* NaBiS2 [No. 141], (001) plane strained biaxially by +2%: HSE06@PBE calculated smallest valence-to-conduction band gap at the same k-point 1.373 eV; vs measured: NaBiS2 (alloy, Fm-3m): band gap = 1.4 eV (nanostructure, optical absorption)
* RbAgBrI [No. 160]: PBE+D3(BJ) directionally averaged hole effective mass (harmonic mean) 0.862 m_e
* PbGe [No. 216]: PBE DOS within ~0.2 eV of E_F 0.195 states/eV per atom, mean Fermi speed 7.951 10⁵ m/s
* ScSb3STe5 [No. 160]: MACE-MPA-0+D3(BJ) (machine-learned potential) elastic tensor component C44 24.27 GPa
* Ta3Pt3Ge2Si [P-6]: PBEsol density of states at the Fermi energy 0.621 states/eV per atom
* WMoCo5Ir [Amm2]: BLYP DOS within ~0.2 eV of E_F 0.794 states/eV per atom, spin polarization near the Fermi level 1.46 %, maximum atom-resolved spin moment 0.597 Bohr magnetons
* Li2SnWO6 [No. 146]: PBE calculated smallest valence-to-conduction band gap at the same k-point 2.903 eV
* TaNbC [No. 156], (11-20) plane strained biaxially by +3%: r2SCAN (remark: doubtful: it includes the strain energy of another functional's geometry) E_strain 21.61 meV per atom
* NdOI [No. 129], 4 GPa: r2SCAN calculated band gap 1.57 eV
* In2BAs3 [No. 156]: PBE+D3(BJ) DOS within ~0.2 eV of E_F 0.070 states/eV per atom
* Ta2NbAl9 [No. 69], under uniaxial strain of +1.6% in the [001] direction: PBE DOS within ~0.4 eV of E_F 0.185 states/eV per atom, E_strain 3.495 meV per atom, tension-positive uniaxial stress 4.372 GPa
* In3GaTe2Se2 [F222]: HSE06 calculated smallest valence-to-conduction band gap at the same k-point 0.446 eV